We ran PW91 on wurtzite BN (+0.5% uniaxial strain along [0001]) and found that its theoretical smallest direct gap is 8.320 eV. When BN (hexagonal (layered), P63/mmc) is measured, the smallest direct gap is 6.42 eV (film, 300 K, photocurrent excitation spectroscopy).
We ran DFT-PBE on NbN (P63mc) and found that its volume is 13.2 Å³/atom. As measured, NbN (Fm-3m) has a volume of 10.52 Å³/atom (diffraction).
When NaScFe2O4 (P4/mmm) is calculated with PET-OMat-S (machine-learned potential) (remark: without LO-TO splitting), the highest zone-center phonon is 625 cm-1.
When YZrPt4 (F-43m) (at 15 GPa) is calculated with DFT-PBE, the density of states within about 0.2 eV of the Fermi level is 0.572 states/eV per atom.